Calculated properties

Calculations on YF₃ (#221) with LDA (VWN) yield a calculated smallest direct gap of 7.409 eV.
Calculations on LiAsO2 (R-3m) with DFT-PBE yield a calculated smallest direct gap of 1.605 eV.
Measurements on CdS (sphalerite, F-43m) find a band gap of 2.42 eV (298 K). With DFT-r2SCAN, we obtain for CdS (#186) a calculated smallest direct gap of 1.632 eV.
In experiments on GaP (wurtzite, P63mc), the band gap is 2.13 eV (nanostructure, 4 K). Calculations on wurtzite GaP (P63mc) with r2SCAN+D4 yield a calculated smallest direct gap of 1.761 eV.
With DFT-r2SCAN, we obtain for PbTiO3 (Amm2) a calculated smallest direct gap of 2.707 eV.
With revTPSS, we obtain for Y₂Sc₅InN₈ (#65) (+0.75% shear deformation between [010] and [001]) a calculated smallest direct gap of 0.453 eV.
With rSCAN, we obtain for LaGe₂TaO₈ (#119) a calculated smallest direct gap of 3.507 eV.
Calculations on Ti₂SnO₆ (#5) (constrained to the SnGe₂O₆ lattice) with rSCAN yield a calculated smallest direct gap of 4.327 eV.